According to DFT-PBEsol, Al1 Ga2 P2 Sb1 (Cm, monoclinic) (remark: doubtful) has a hole effective mass (harmonic mean over directions) of 0.183 mₑ. At the MACE-MPA-0 (machine-learned potential) level, ordered Si0.5Ge0.5 (R-3m, rhombohedral) (+1.5% biaxial strain parallel to (0001)) shows a strain energy of 5.310 meV/atom and an average in-plane stress (tensile positive) of 2.544 GPa. At the vdW-DF-cx level, Li1 Na1 Se1 (P4/nmm, tetragonal) shows a hole effective mass (harmonic mean over directions) of 0.606 mₑ, an isotropic shear modulus μ (Hill approximation) of 20.82 GPa, a VRH Young's modulus of 50.66 GPa, an elastic tensor component C11 of 64.39 GPa and an elastic tensor component C12 of 7.69 GPa. According to DFT-PBEsol, ordered In0.8Al0.2Sb (Imm2, orthorhombic) has a heat of formation of -0.08 eV per atom. At the DFT-HSE06 level, Hg2 Sn1 Te4 Zn1 (P-4m2, tetragonal) shows a volumetric mass density of 6.303 g/cm³, an average nearest-neighbour interatomic distance of 2.821 Å, an a-axis lattice constant of 4.593 Å, a cell length c of 13.68 Å and an average of the 4 shortest interatomic distances from the Sn site of 3.094 Å. According to PET-OMat-S (machine-learned potential), Sc3RuGaAl2Ge2 (Amm2) has a volume per atom of 17.7 Å^3/atom. At the TPSS level, As1 Cl5 Rb2 (I4mm, tetragonal) (remark: doubtful) shows a CBM effective mass of 1.13 mₑ. At the PBEsol+DMFT level, Co1 Ge1 Si1 (F-43m, cubic) shows a largest long-lived d-shell local moment in the paramagnetic state of 0.052 μB, a maximum equal-time d-shell moment of 1.300 μB and a ratio of the quasiparticle effective mass to the band mass of 1.138. According to GFN1-xTB (tight binding), Nb4S5Se3 (P3m1) has a density of states within about 0.4 eV of the Fermi energy of 1.092 states/eV per atom. According to DFT (LDA), Sb3AsNb4O16 (P1) (remark: doubtful) has a CBM effective mass of 1.80 mₑ. According to DFT-HSE06, ilmenite NaNbO3 has a theoretical E_g (direct) of 5.768 eV. Experimentally, NaNbO3 (Pbcm) has a smallest direct gap of 4.45 eV (295 K, spectroscopic ellipsometry). According to DFT-r2SCAN, PdZnSb2 (P-3m1) has a phonon-limited in-plane resistivity ρ_ab at 300 K of 18.73 μΩ-cm, a c-axis resistivity due to electron-phonon scattering at 300 K of 26.80 μΩ-cm, a λ of 0.561 and a 300 K electron mean free path of 7.469 nm.